Computed values

crystal; symmetry; case; method; remark; result; experimental value
rutile TiO2; P42/mnm; (001) surface, 4.4 Å film; HSEsol; -; ionization potential 6.40 eV; ionisation energy = 7.36 eV (single crystal, (001) face, photoelectron spectroscopy)
monoclinic Ge2Si2C; No. 8; antimony dopant on a germanium site (next to 4 Ge), 1/12 substitution; PBE; -; "unit-cell parameter a 6.364 angstrom; b-axis length 3.668 angstrom; cell length c 15.50 angstrom; mean distance between the dopant and its 4 nearest neighbours 2.579 angstrom; volume change per atom 1.821 %"; -
orthorhombic Zn6S3SeTe2; No. 25; neutral interstitial lithium atom, calculated in a cell of 24 atoms; PBEsol; -; maximum change in position of a host atom 0.163 angstrom; -
CsKBr2; R-3m; (11-20) surface, 9.9 Å film; SCAN; -; theoretical bandgap 4.44 eV; -
YNi2B2C; I4/mmm; (100) surface, 3.5 Å film; PBE; -; average DOS within approximately ±0.2 eV of the Fermi level 0.512 states/eV per atom; -
tetragonal lithium nickel oxide; No. 141; germanium dopant on a nickel site, 25% Ge doping; PBE; -; "average DOS within approximately ±0.4 eV of the Fermi level 0.270 states/eV per atom; spin polarization near the Fermi level 8.10 %; net spin magnetic moment per cell 1.95 μB; maximum atom-resolved spin moment 1.405 μB"; -
(110) zinc-blende BiTl surface; -; 9.7-Å-thick slab; r2SCAN; -; "extent of the slab's atomic coordinates along the surface normal 8.002 angstrom; shortest nearest-neighbor distance 2.969 angstrom"; -
rhombohedral Al4GaAs4Sb; No. 160; neutral gallium self-interstitial, pure-element reservoirs, 40-atom supercell; PBE; doubtful: it includes the strain energy of another functional's geometry; defect formation enthalpy ΔH_f 2.24 eV; -
HfTiC2; P4/mmm; (110) surface, 8.9 Å film; rev-vdW-DF2; doubtful: it includes the strain energy of another functional's geometry; surface energy per unit area 1.96 J/m²; -
(010) orthorhombic CdNa surface; No. 59; 7.8-Å-thick slab; PBEsol; doubtful; average DOS within approximately ±0.2 eV of the Fermi level 0.400 states/eV per atom; -
triclinic BiSbSeTe2; No. 1; neutral selenium vacancy (next to 2 Bi and 1 Sb), pure-element reservoirs, 30-atom supercell; PET-OMat-S+D3(BJ) (machine-learned potential); -; defect formation enthalpy ΔH_f 1.68 eV; -
orthorhombic cesium chloride; No. 65; neutral cesium vacancy, (110) biaxial strain ε = -3%, 32-atom cell, Cl-rich limit; PBE; doubtful: it includes the strain energy of another functional's geometry; defect formation enthalpy ΔH_f 0.52 eV; -